Relaxed structures from a DFT study of interstitial C in Sb2S3 (Pnma)

They can include metastable forms and reference structures, such as a clean host or a free molecule. Learned potentials proposed many of the starting structures, and made any amorphous part.

A periodic cell (CS36Sb24, charge +2), relaxed in DD-RSH-CAM:
61
Lattice="0 0 -11.2231 0 -11.4668 0 -11.522 0 0" pbc="T T T"
C -3.858 -9.358 -10.809
Sb -9.643 -6.981 -10.513
Sb -5.776 -6.784 -10.506
Sb -1.982 -6.765 -10.493
S -9.607 -1.425 -10.088
S -5.792 -1.448 -10.022
S -1.909 -1.436 -10.022
S -5.379 -9.197 -9.783
S -2.34 -9.199 -9.796
S -9.63 -9.237 -9.532
S -7.629 -6.414 -8.757
S -0.094 -6.419 -8.761
Sb -11.487 -2.506 -8.784
Sb -7.724 -2.509 -8.786
Sb -3.843 -2.531 -8.758
S -3.855 -6.211 -8.721
S -11.486 -0.544 -7.243
S -7.693 -0.543 -7.242
S -3.832 -0.543 -7.248
Sb -7.659 -8.326 -7.121
Sb -0.013 -8.332 -7.115
Sb -3.833 -8.199 -7.133
S -9.578 -3.432 -6.476
S -5.749 -3.427 -6.506
S -1.891 -3.421 -6.51
S -9.595 -7.195 -6.02
S -5.771 -7.143 -5.903
S -1.895 -7.15 -5.89
Sb -9.584 -1.183 -5.516
Sb -5.743 -1.185 -5.523
Sb -1.905 -1.184 -5.519
Sb -11.487 -4.534 -4.756
Sb -7.642 -4.538 -4.75
Sb -3.803 -4.52 -4.782
S -3.876 -9.943 -4.594
S -7.714 -9.907 -4.53
S -0.021 -9.901 -4.527
S -11.515 -2.309 -3.76
S -3.817 -2.284 -3.795
S -7.648 -2.317 -3.747
Sb -5.774 -8.83 -3.357
Sb -1.978 -8.829 -3.355
Sb -9.632 -8.826 -3.229
S -9.574 -5.214 -3.03
S -5.708 -5.189 -3.029
S -1.902 -5.195 -3.037
S -1.863 -10.966 -1.952
S -5.87 -10.96 -1.935
S -9.62 -10.898 -1.765
Sb -9.569 -3.233 -1.5
Sb -5.731 -3.216 -1.503
Sb -1.875 -3.237 -1.494
S -7.688 -8.028 -0.991
S -0.029 -8.028 -1.006
S -3.86 -8.122 -0.876
Sb -3.871 -11.415 -0.52
S -11.495 -4.298 -0.217
S -7.636 -4.275 -0.222
S -3.807 -4.283 -0.212
Sb -7.733 -10.298 -0.058
Sb -0.02 -10.298 -0.079

A periodic cell (CS36Sb24, charge +1, net moment 1 μB), relaxed in DD-RSH-CAM with forces of up to 0.12 eV/Å left:
61
Lattice="0 0 -11.2231 0 -11.4668 0 -11.522 0 0" pbc="T T T"
Sb -9.558 -6.867 -10.489
Sb -5.734 -6.894 -10.486
Sb -1.872 -6.878 -10.489
S -6.088 -1.393 -10.2
S -9.747 -1.37 -10.149
S -1.892 -1.345 -10.018
S -9.593 -9.106 -9.492
S -5.745 -9.124 -9.494
S -1.889 -9.12 -9.515
Sb -4.592 -3.179 -9.323
Sb -7.901 -2.546 -9.005
Sb -0.003 -2.57 -8.854
C -3.196 -1.603 -8.935
S -3.786 -6.27 -8.739
S -11.505 -6.206 -8.748
S -7.653 -6.222 -8.744
S -3.575 -0.552 -7.643
S -11.506 -0.567 -7.307
S -7.774 -0.59 -7.343
Sb -11.48 -8.185 -7.212
Sb -7.644 -8.208 -7.222
Sb -3.794 -8.238 -7.177
S -5.748 -3.471 -6.577
S -1.917 -3.473 -6.546
S -9.628 -3.438 -6.49
S -5.718 -7.156 -5.941
S -9.556 -7.135 -5.94
S -1.886 -7.148 -5.918
Sb -5.885 -1.247 -5.629
Sb -1.916 -1.2 -5.638
Sb -9.637 -1.125 -5.631
Sb -0.012 -4.534 -4.87
Sb -7.686 -4.567 -4.842
Sb -3.825 -4.544 -4.821
S -7.681 -10.018 -4.578
S -3.847 -10.019 -4.582
S -0.006 -10.004 -4.568
S -7.588 -2.248 -3.918
S -3.871 -2.302 -3.822
S -0.043 -2.288 -3.841
Sb -9.603 -8.94 -3.308
Sb -5.762 -8.943 -3.331
Sb -1.929 -8.937 -3.324
S -5.768 -5.18 -3.067
S -9.561 -5.102 -3.107
S -1.935 -5.133 -3.04
S -9.584 -10.896 -1.758
S -5.757 -10.904 -1.754
S -1.919 -10.899 -1.755
Sb -5.825 -3.117 -1.711
Sb -1.828 -3.041 -1.743
Sb -9.596 -3.14 -1.557
S -11.496 -7.971 -1.032
S -7.661 -7.968 -1.012
S -3.832 -7.998 -1.013
S -11.513 -4.152 -0.328
S -7.708 -4.229 -0.314
S -3.828 -4.094 -0.34
Sb -11.518 -10.195 -0.02
Sb -7.684 -10.214 -0.041
Sb -3.839 -10.231 -0.037

A periodic cell (CS36Sb24, charge -1, net moment 1 μB), relaxed in DD-RSH-CAM with forces of up to 0.17 eV/Å left:
61
Lattice="0 0 -11.2231 0 -11.4668 0 -11.522 0 0" pbc="T T T"
Sb -7.694 -10.246 -11.211
Sb -0.009 -10.241 -11.202
Sb -3.853 -10.234 -11
Sb -2.108 -7.018 -10.474
Sb -5.581 -7.025 -10.429
Sb -9.59 -6.853 -10.272
S -9.628 -1.477 -10.139
S -5.808 -1.492 -10.143
S -1.933 -1.494 -10.143
S -9.6 -9.165 -9.456
S -5.787 -9.177 -9.276
S -1.863 -9.162 -9.294
Sb -7.716 -2.576 -8.892
Sb -0.018 -2.565 -8.883
Sb -3.868 -2.547 -8.894
S -11.43 -6.223 -8.607
S -7.72 -6.249 -8.619
S -3.827 -6.241 -8.61
S -7.691 -0.578 -7.38
S -3.86 -0.556 -7.378
S -0.027 -0.563 -7.379
Sb -3.81 -8.258 -7.121
Sb -11.467 -8.208 -7.142
Sb -7.675 -8.233 -7.124
S -9.602 -3.433 -6.599
S -5.758 -3.435 -6.598
S -1.935 -3.433 -6.601
S -5.749 -7.175 -5.879
S -1.869 -7.182 -5.86
S -9.563 -7.216 -5.749
Sb -9.621 -1.165 -5.616
Sb -5.8 -1.181 -5.638
Sb -1.938 -1.179 -5.643
Sb -11.503 -4.53 -4.855
Sb -7.711 -4.535 -4.866
Sb -3.842 -4.523 -4.851
S -3.859 -10.019 -4.559
S -11.465 -10.18 -4.529
S -7.791 -10.198 -4.548
S -7.695 -2.275 -3.899
S -3.849 -2.283 -3.878
S -0.006 -2.275 -3.895
Sb -9.61 -9.038 -3.343
Sb -5.788 -8.973 -3.269
Sb -1.918 -8.996 -3.28
S -9.6 -5.155 -3.115
S -5.79 -5.144 -3.135
S -1.885 -5.138 -3.126
S -3.844 -7.637 -1.941
S -9.597 -10.952 -1.656
S -2.042 -10.854 -1.623
S -5.645 -10.844 -1.622
Sb -9.592 -3.185 -1.562
Sb -5.758 -3.199 -1.565
Sb -1.894 -3.191 -1.56
S -7.575 -8.02 -0.952
S -0.099 -8.029 -0.974
C -3.827 -8.113 -0.315
S -11.494 -4.286 -0.326
S -7.678 -4.29 -0.329
S -3.826 -4.293 -0.324

A periodic cell (CS36Sb24, charge -2), relaxed in DD-RSH-CAM with forces of up to 0.19 eV/Å left:
61
Lattice="0 0 -11.2231 0 -11.4668 0 -11.522 0 0" pbc="T T T"
Sb -7.683 -10.239 -11.19
Sb -0.001 -10.247 -11.205
Sb -3.837 -10.208 -10.98
Sb -2.106 -7.057 -10.522
Sb -5.535 -7.048 -10.499
Sb -9.586 -6.836 -10.211
S -9.628 -1.5 -10.132
S -5.809 -1.514 -10.143
S -1.931 -1.51 -10.144
S -9.593 -9.163 -9.426
S -5.819 -9.154 -9.25
S -1.845 -9.157 -9.257
Sb -7.717 -2.601 -8.881
Sb -3.866 -2.557 -8.894
Sb -0.018 -2.585 -8.874
S -11.425 -6.209 -8.576
S -7.745 -6.212 -8.571
S -3.827 -6.24 -8.628
S -7.686 -0.59 -7.394
S -3.86 -0.56 -7.385
S -0.032 -0.57 -7.391
Sb -11.479 -8.198 -7.117
Sb -7.675 -8.205 -7.124
Sb -3.814 -8.227 -7.135
S -9.599 -3.434 -6.611
S -5.759 -3.434 -6.603
S -1.936 -3.427 -6.601
S -5.746 -7.161 -5.864
S -1.891 -7.145 -5.869
S -9.582 -7.222 -5.707
Sb -5.811 -1.175 -5.641
Sb -1.934 -1.166 -5.647
Sb -9.624 -1.13 -5.608
Sb -11.488 -4.526 -4.877
Sb -7.716 -4.534 -4.89
Sb -3.841 -4.523 -4.847
S -11.436 -10.252 -4.596
S -7.804 -10.276 -4.592
S -3.862 -10.004 -4.539
S -7.692 -2.275 -3.913
S -3.847 -2.279 -3.878
S -0.006 -2.274 -3.905
Sb -9.615 -9.116 -3.419
Sb -1.937 -8.943 -3.26
Sb -5.785 -8.944 -3.237
S -9.599 -5.144 -3.126
S -5.796 -5.136 -3.146
S -1.881 -5.135 -3.133
S -3.859 -7.655 -1.968
S -9.605 -10.977 -1.633
S -5.631 -10.828 -1.597
S -2.047 -10.825 -1.607
Sb -9.59 -3.178 -1.568
Sb -5.758 -3.196 -1.571
Sb -1.889 -3.19 -1.571
S -7.586 -8.031 -0.941
S -0.081 -8.029 -0.945
C -3.831 -8.105 -0.287
S -11.492 -4.29 -0.342
S -7.681 -4.29 -0.344
S -3.826 -4.297 -0.339

A periodic cell (CS36Sb24, net moment 2 μB), relaxed in DD-RSH-CAM:
61
Lattice="0 0 -11.2231 0 -11.4668 0 -11.522 0 0" pbc="T T T"
Sb -7.706 -10.259 -11.193
Sb -0.023 -10.259 -11.207
Sb -3.859 -10.189 -11.049
Sb -5.66 -7.005 -10.377
Sb -2.071 -7.014 -10.383
Sb -9.618 -6.883 -10.358
S -1.935 -1.47 -10.151
S -9.615 -1.463 -10.143
S -5.773 -1.473 -10.148
S -9.604 -9.164 -9.461
S -5.794 -9.199 -9.301
S -1.903 -9.201 -9.296
Sb -7.694 -2.547 -8.888
Sb -3.852 -2.544 -8.89
Sb -0.011 -2.542 -8.894
S -7.709 -6.256 -8.651
S -11.486 -6.25 -8.647
S -3.854 -6.273 -8.582
S -7.676 -0.562 -7.365
S -3.843 -0.562 -7.364
S -0.011 -0.557 -7.364
Sb -11.483 -8.237 -7.15
Sb -3.833 -8.3 -7.098
Sb -7.692 -8.24 -7.148
S -9.595 -3.433 -6.604
S -5.748 -3.441 -6.598
S -1.914 -3.441 -6.596
S -5.767 -7.215 -5.853
S -1.886 -7.213 -5.859
S -9.585 -7.197 -5.812
Sb -9.607 -1.181 -5.621
Sb -5.774 -1.196 -5.627
Sb -1.923 -1.192 -5.632
Sb -11.487 -4.532 -4.851
Sb -7.686 -4.538 -4.853
Sb -3.824 -4.525 -4.86
S -7.778 -10.151 -4.523
S -11.477 -10.143 -4.524
S -3.865 -10.047 -4.549
S -11.508 -2.282 -3.884
S -7.683 -2.282 -3.89
S -3.835 -2.291 -3.876
Sb -9.624 -8.994 -3.302
Sb -5.819 -8.993 -3.308
Sb -1.911 -8.981 -3.332
S -9.584 -5.17 -3.111
S -5.777 -5.155 -3.132
S -1.876 -5.157 -3.126
S -3.867 -7.533 -1.923
S -9.617 -10.931 -1.67
S -5.661 -10.845 -1.634
S -2.037 -10.829 -1.642
Sb -9.572 -3.201 -1.561
Sb -5.737 -3.211 -1.554
Sb -1.885 -3.208 -1.563
S -7.603 -8.027 -0.944
S -0.091 -8.015 -0.935
C -3.849 -8.049 -0.354
S -11.486 -4.285 -0.314
S -7.652 -4.293 -0.313
S -3.807 -4.311 -0.314

A periodic cell (CS36Sb24), relaxed in DD-RSH-CAM with forces of up to 0.17 eV/Å left:
61
Lattice="0 0 -11.2231 0 -11.4668 0 -11.522 0 0" pbc="T T T"
Sb -0.034 -10.231 -11.159
Sb -3.882 -10.263 -11.011
Sb -9.722 -6.89 -10.392
Sb -2.223 -6.941 -10.45
Sb -5.866 -6.961 -10.275
S -9.615 -1.45 -10.136
S -5.793 -1.476 -10.141
S -1.922 -1.479 -10.138
S -9.621 -9.176 -9.502
S -5.775 -9.219 -9.357
S -1.874 -9.128 -9.336
Sb -7.705 -2.547 -8.889
Sb -3.856 -2.537 -8.889
Sb -0.007 -2.546 -8.881
S -7.701 -6.324 -8.663
S -3.916 -6.255 -8.613
S -11.397 -6.199 -8.618
S -7.678 -0.564 -7.355
S -3.846 -0.551 -7.366
S -0.011 -0.553 -7.359
Sb -11.453 -8.193 -7.191
Sb -3.8 -8.293 -7.102
Sb -7.666 -8.314 -7.027
S -9.588 -3.426 -6.586
S -5.742 -3.437 -6.584
S -1.92 -3.439 -6.593
S -5.734 -7.189 -5.879
S -1.862 -7.199 -5.88
S -9.515 -7.186 -5.799
Sb -9.599 -1.177 -5.603
Sb -5.772 -1.187 -5.624
Sb -1.919 -1.188 -5.641
Sb -11.503 -4.524 -4.828
Sb -7.705 -4.526 -4.849
Sb -3.83 -4.518 -4.844
S -7.788 -10.118 -4.552
S -3.868 -10.024 -4.587
S -11.498 -10.109 -4.516
S -11.509 -2.271 -3.877
S -7.684 -2.272 -3.88
S -3.836 -2.287 -3.862
Sb -1.914 -9.083 -3.312
Sb -9.614 -8.985 -3.254
Sb -5.799 -8.963 -3.29
S -9.589 -5.165 -3.101
S -5.77 -5.159 -3.118
S -1.865 -5.134 -3.116
S -3.787 -7.62 -1.936
S -9.605 -10.953 -1.694
S -5.65 -10.847 -1.656
S -2.022 -10.891 -1.647
Sb -5.74 -3.208 -1.556
Sb -9.574 -3.197 -1.545
Sb -1.881 -3.184 -1.549
S -7.631 -8.043 -0.996
S -0.077 -8.037 -0.987
C -3.706 -8.147 -0.392
S -11.476 -4.279 -0.304
S -7.651 -4.3 -0.303
S -3.803 -4.291 -0.309
Sb -7.717 -10.28 -0.029
